{"formula": "SnGeO4", "sg": "Pmn21, No. 31", "case": "uniaxial strain ∥ [100]: +1.5%", "xc": "PBEsol", "volume [Å³ per atom]": 11}
{"formula": "Hg4SSe2Te", "sg": "Cm, No. 8", "xc": "PET-OMat-S (machine-learned potential)", "volume [Å³ per atom]": 33}
{"formula": "hafnium titanium boride (HfTiB2)", "sg": "Pmc21, No. 26", "case": "uniaxial strain ∥ [100]: -2%", "xc": "PBEsol", "volume [Å³ per atom]": 11}
{"formula": "yttrium indium scandium oxide (YInSc2O6)", "sg": "R32, No. 155", "xc": "SevenNet-0 (machine-learned potential)", "volume [Å³ per atom]": 13}
{"formula": "zinc mercury telluride (Zn5HgTe6)", "sg": "P3m1, No. 156", "xc": "Stillinger-Weber (force field)", "volume [Å³ per atom]": 29}
{"formula": "CsCu2Br3", "sg": "Cmcm", "case": "-1.2% biaxial strain in the (001) plane", "xc": "PBE", "volume [Å³ per atom]": 32, "measured": "unstrained CsCu2Br3 (Cmcm): volume 29.52 Å³/atom (diffraction)"}
{"formula": "spinel CdGa2O4", "sg": "Fd-3m, No. 227", "xc": "PBE", "volume [Å³ per atom]": 12}
{"formula": "Hf3TiO8", "sg": "Amm2", "xc": "PBEsol", "volume [Å³ per atom]": 11}